Simulation summary

vdW-DF-cx gives MgZnGeS4 (I-4) (on the lattice of CdZnGeS4) a calculated lowest direct bandgap of 2.181 eV. HSE06 gives YRb2SbTe4 (P2/m, no. 10) a calculated lowest direct bandgap of 1.785 eV. HSE06 gives Sr2Sb2O7 (Imma) a unit-cell parameter a of 7.463 Å, a lattice parameter b of 10.39 Å, a unit cell dimension c of 7.704 Å, a ρ of 5.904 g/cc and a mean distance to the closest neighbouring atom of 2.048 Å. In the lab, Sr2Sb2O7 (Imma) shows a = 7.456, b = 10.371, c = 7.686 Å (powder, on the paper's own axes). r2SCAN gives Pt2B (Pnnm) a bulk elastic modulus of 240 GPa. PET-MAD-S 1.6 (machine-learned potential) predicts that SnAg2SSe2 (Cmc2_1, no. 36) has a V/N of 26.5 A^3/atom. HSE06 predicts that PdSc3C (I4/mcm, no. 140) has a calculated bandgap of 0.00 eV. r2SCAN predicts that Nb3W5 (Cmmm) has an electron-phonon mass enhancement parameter λ of 0.209 and an electron MFP at 300 K of 21.49 nm. HSE12s gives Hf5Si (R32) a V/N of 21.0 A^3/atom. PBEsol gives ordered Hf2In0.5Al0.5 (P-6m2, no. 187) a V/N of 20.2 A^3/atom. PBEsol gives Zn2AuAgZr2 (P-6m2, no. 187) a lowest zone-center optical phonon frequency (negative if imaginary) of 84.97 cm⁻¹. r2SCAN gives LaYIr2B2N2 (P4mm) a ρ(300 K) of 35.7 μΩ-cm. r²SCAN+rVV10 predicts that ZrCs2Br3Cl3 (P1, no. 1) has a mixing energy relative to Cs2ZrCl6 and Cs2ZrBr6 in the P-3m1 structure of 5.193 meV atom⁻¹. WC+SOC gives CuPt3 (P4/mmm, no. 123) (fixed Au3Cu cell) a calculated bandgap of 0.00 eV. LDA gives NbBaSbO6 (Cm, no. 8) a V/N of 15.3 A^3/atom. r2SCAN gives ScAgO2 (P63/mmc) (at 16 GPa) a V/N of 12.6 A^3/atom. PBEsol predicts that InAsO2 (R-3m, no. 166) has a c13 of 84.96 GPa, a c33 of 339.1 GPa, a c44 of 37.57 GPa, a νH of 0.330, a longitudinal wave velocity of the polycrystalline aggregate of 5.575 km/s and a transverse wave speed cT in a polycrystalline solid of 2.808 km/s. r²SCAN+D3(BJ) gives ε-indium monoselenide (under biaxial strain of +2.4% in the (0001) plane) a V/N of 30.4 A^3/atom. PBEsol gives In2ZnZr (P4/mmm, no. 123) (under an applied pressure of 1.5 GPa) a V/N of 19.2 A^3/atom. PBEsol predicts that Pt3Nb2Ta (P4/mmm, no. 123) has a ρ of 16.61 g/cc, a mean distance to the closest neighbouring atom of 2.789 Å, a unit-cell parameter a of 2.789 Å, a unit cell dimension c of 12.24 Å and an average of the 12 shortest interatomic distances from the Pt site of 2.821 Å. PBEsol predicts that AuGeSb (P3m1, no. 156) has a V/N of 21.4 A^3/atom. PET-MAD-S 1.6 (machine-learned potential) predicts that Zn2Pb3Te5 (I-4m2, no. 119) has a lowest zone-center optical phonon frequency (negative if imaginary) of -29.40 cm⁻¹. mBEEF predicts that BiCu3S4 (I-42m, no. 121) (remark: doubtful: it includes the strain energy of another functional's geometry) has a formation enthalpy of -0.22 eV per atom. BLYP gives Pb2Ir4Cu3 (P-3m1, no. 164) (remark: doubtful: it relaxed to a cell whose proportions differ from the given one's by over 8%) a V/N of 17.6 A^3/atom. PET-MAD-S 1.6 (machine-learned potential) predicts that Zr2N2O (I4/mmm, no. 139) (remark: without LO-TO splitting) has a highest phonon wavenumber at q = 0 (without LO–TO splitting) of 729 cm⁻¹. SCAN gives Mo2W2ZrC5 (P3m1, no. 156) a V/N of 10.8 A^3/atom. PBEsol gives W2BaSe6 (C2/m, no. 12) a Debye temperature derived from elastic moduli of 165.9 K. PBEsol gives Ba4P2O (Cmce, no. 64) (under biaxial strain of -1% in the (001) plane) (remark: without LO-TO splitting) a highest phonon wavenumber at q = 0 (without LO–TO splitting) of 386 cm⁻¹. PBEsol gives Be4CdS2Se3 (Imm2, no. 44) (-1.5% [010] uniaxial strain) a total energy per atom referenced to zero strain of 1.498 meV atom⁻¹ and an axial stress under uniaxial loading (tensile positive) of -1.838 GPa. PET-MAD-S 1.6 (machine-learned potential) predicts that Li2PtH4 (I4/mmm) has a V/N of 9.4 A^3/atom. PET-MAD-S 1.6 (machine-learned potential) gives Zr2P2S (I4/mmm) a V/N of 30.9 A^3/atom. GFN1-xTB (tight binding) gives Ga4NP3 (P-4m2, no. 115) a V/N of 20.0 A^3/atom. HSE06 gives ordered AlAs0.25P0.75 (Pmm2, no. 25) a V/N of 21.1 A^3/atom.